Calculated properties

We ran r2SCAN meta-GGA on ordered CoGe0.5Si0.5 (P2_1) (under uniaxial strain of -0.75% in the [100] direction) and found that its lattice parameter a is 4.443 Å, its lattice parameter b is 4.488 Å, its unit-cell edge length c is 4.501 Å, its density is 8.089 g/cm3, its average distance from each atom to its closest neighbor is 2.317 Å and its minimum first-shell coordination distance d_min of Ge is 2.333 Å.

We ran PET-OMAD-S (machine-learned potential) on CGaGeTa (R3m) and found that its volume per atom is 16.8 Å³ per atom.

When a two-dimensional (2D) nanosheet of MoReS4 (+1.5% equibiaxial in-plane strain) is calculated with MACE-MPA-0 (machine-learned potential), the total energy per atom referenced to zero strain is 8.376 meV/atom and the avg. in-plane σ_2D (tension > 0) is 2.884 N/m.

We ran DFT-LDA on boron nitride (BN) (Fmm2) and found that its volume per atom is 8.8 Å³ per atom. Experiment gives BN (F-43m) a volume of 5.91 Å³/atom (diffraction).

When AsBrCu2 (P3m1) (under uniaxial strain of +1.5% in the [11-20] direction) is calculated with DFT (PBEsol), the lattice parameter a is 3.538 Å, the unit-cell edge length c is 7.245 Å, the density is 5.886 g/cm3, the average distance from each atom to its closest neighbor is 2.327 Å, the minimum first-shell coordination distance d_min of Cu is 2.250 Å and the longest Cu bond length in the first coordination shell is 2.475 Å.

When L10 FeNi (under uniaxial strain of +1% in the [001] direction) is calculated with DFT (PBEsol), the volume per atom is 10.8 Å³ per atom. When unstrained FeNi (P4/mmm) is measured, the volume is 11.49 Å³/atom (diffraction).

When Au2CaSi2 (I4/mmm) is calculated with RPBE, the N(E) within ~0.2 eV of E_F is 0.287 states/eV per atom.

When brownmillerite In2O5Sr2 (Ima2) (+1.6% [100] uniaxial strain, lateral dimensions fixed) is calculated with r2SCAN meta-GGA, the total energy per atom referenced to zero strain is 1.705 meV/atom and the uniaxial stress (+ tensile, − compressive) is 2.513 GPa.